Calculated properties

With PBEsol, we obtain for V3MoO6 (space group R3) (same cell size and shape as Nb3MoO6) (remark: doubtful) a density of electronic states g(E) within roughly 0.2 eV on either side of the Fermi level of 0.370 states/eV per atom, a spin polarisation of the electronic states near the Fermi level of 45.70 % and a highest spin magnetic moment among all atomic sites of 1.320 μB. Calculations on In3GaSe4 (space group P3m1) with MACE-MPA-0+D3(BJ) (machine-learned potential) (remark: without LO-TO splitting) yield a highest phonon wavenumber at q = 0 (without LO–TO splitting) of 253 cm-1. With CHGNet 0.3.0 (machine-learned potential), we obtain for Ti2Ag (space group I4/mmm) (remark: doubtful: it relaxed to a cell whose proportions differ from the given one's by over 8%) an average volume per atom of 17.5 Å³/atom. Calculations on famatinite (Cu3SbS4) (biaxially strained by +3% in the (100) plane, cell otherwise fixed) with PET-OMat-S (machine-learned potential) yield an elastic strain energy of 15.60 meV per atom and an average of the two in-plane principal stresses (tension taken as positive) of 3.941 GPa. With PBEsol, we obtain for KLaHf2O6 (space group Pmm2) an enthalpy of formation of -3.40 eV per atom. Calculations on FeCrSiGe (space group P2_1) (+1% (100) biaxial strain) with r2SCAN yield a density of electronic states g(E) within roughly 0.2 eV on either side of the Fermi level of 0.586 states/eV per atom, a spin polarisation of the electronic states near the Fermi level of 20.64 % and a highest spin magnetic moment among all atomic sites of 1.972 μB. Calculations on zinc-blende SiGe (under an applied pressure of 4 GPa) with PBEsol (remark: without LO-TO splitting) yield a highest phonon wavenumber at q = 0 (without LO–TO splitting) of 428 cm-1. In the lab, Si0.5Ge0.5 (diamond-type random alloy, Fd-3m) shows a highest zone-centre phonon of 490 cm⁻¹ (film, 300 K, Raman scattering). With vdW-DF, we obtain for hcp Co (space group P63/mmc) (remark: doubtful) a mean carrier speed at the Fermi energy of 3.216 10⁵ m/s. Calculations on TlInP2 (space group P4/mmm) with PBEsol yield an enthalpy of formation of 0.20 eV per atom. Calculations on In2O (space group Pn-3m) with PBE yield a lowest zone-centre optic mode frequency (negative when imaginary) of -85.32 cm-1. Calculations on rock-salt VN (space group Fm-3m) with LDA (remark: without LO-TO splitting) yield a highest phonon wavenumber at q = 0 (without LO–TO splitting) of 414 cm-1. Calculations on NbZr3O8 (space group P-4m2) with MACE-MPA-0 (machine-learned potential) (remark: without LO-TO splitting) yield a highest phonon wavenumber at q = 0 (without LO–TO splitting) of 616 cm-1.